First-principles data

compound, symmetry, case, method, remark, top optical phonon [cm-1], experiment
Mg2Cd2STe3, Cm, "-3.6% biaxial strain in the (001) plane, other dimensions held", r2SCAN, without LO-TO splitting, 343, -
GeNbSi2C3Sn, Cm, -, HSE06, without LO-TO splitting, 773, -
Sn4TiS4Se6, P3m1, +0.75% biaxial strain in the (0001) plane, rVV10, without LO-TO splitting, 302, -
half-Heusler HfIrBi, F-43m, -, r2SCAN, without LO-TO splitting, 157, -
Ag2LuGaSe2Te2, C2, -, HSE06, without LO-TO splitting, 219, -
Rb2HgGeSe4, I-42m, "biaxial ε∥ = -1.5%, (100) plane", PBEsol, without LO-TO splitting, 265, -
Rb2ZnF6, Fm-3m, -, vdW-DF-cx, without LO-TO splitting, 441, -
Mg2SiO4, P-3m1, "uniaxial strain ∥ [1-100]: +2.4%, transverse dimensions constant", r2SCAN, without LO-TO splitting, 972, "unstrained Mg2SiO4 (spinel, Fd-3m): highest zone-centre phonon 837 cm⁻¹ (powder, micro-Raman)"
In2Ga2As3Sb, Amm2, in the unit cell of In2Ga2P3Sb, PET-MAD-S 1.6 (machine-learned potential), without LO-TO splitting, 262, -
Ge3SeTe2, P3m1, -, r2SCAN, without LO-TO splitting, 194, -
CdSiBi2, I-42d, uniaxially strained by +2% along [100], PET-OMat-S (machine-learned potential), without LO-TO splitting, 279, -
Mo2ZrN, Cmmm, -, PBEsol, without LO-TO splitting, 583, -
NiAg7, Fm-3m, -, PBEsol, without LO-TO splitting, 204, -
CdGa2Se4, P-42m, in the unit cell of ZnGa2Se4, HSE06, without LO-TO splitting, 279, "unstrained CdGa2Se4 (I-4): highest zone-centre phonon 257 cm⁻¹ (single crystal, room-temperature Raman)"
SrAuP, P63/mmc, on the lattice of SrAuAs, N12, without LO-TO splitting, 152, -
HfZr2VN4, P-6m2, -, PET-MAD-S 1.6 (machine-learned potential), without LO-TO splitting, 683, -
TiNb2Mo3, P4/mmm, -, PET-OMAD-S (machine-learned potential), without LO-TO splitting, 271, -
CuInSb, P3m1, -, SevenNet-l3i5 (machine-learned potential), without LO-TO splitting, 153, -
Y2ScInN4, P4/mmm, "biaxial ε∥ = -1%, (001) plane", BEEF-vdW, without LO-TO splitting, 469, -
Ca2LaS3, P-3m1, -, PET-OMat-S (machine-learned potential), without LO-TO splitting, 290, -
Ba4Li3AgP4, Imm2, -, r2SCAN, without LO-TO splitting, 366, -
TiSnS4, P3m1, "biaxial ε∥ = -1%, (0001) plane", PET-OMat-S+D3(BJ) (machine-learned potential), without LO-TO splitting, 382, -
MgNiO2, I4_1/amd, -, HSE06, not the ground state; without LO-TO splitting, 517, -
Zr2InN, P63/mmc, +0.75% biaxial strain in the (0001) plane, r2SCAN, without LO-TO splitting, 496, -
PbSnSSe, P2/m, "biaxial ε∥ = +1.6%, (010) plane", LDA, without LO-TO splitting, 205, -
KLaSTe, R3m, -, PBEsol, without LO-TO splitting, 202, -
W5Au, Cmmm, -, PBEsol, without LO-TO splitting, 205, -
SrSc2HfO6, P-3m1, -, LDA, without LO-TO splitting, 814, -
L12 Pt3Pb, -, -, HISS+SOC, without LO-TO splitting, 161, -
CaFe2Si2, I4/mmm, uniaxially strained by +2% along [100], r2SCAN, without LO-TO splitting, 366, -
Sr2YScNi4Zn2, C222, -, HSE06, without LO-TO splitting, 212, -
rock-salt BaO, Fm-3m, at 0.5 GPa, PBEsol, without LO-TO splitting, 83, BaO (Fm-3m) at ambient pressure: highest zone-centre phonon 146 cm⁻¹ (infrared TO mode)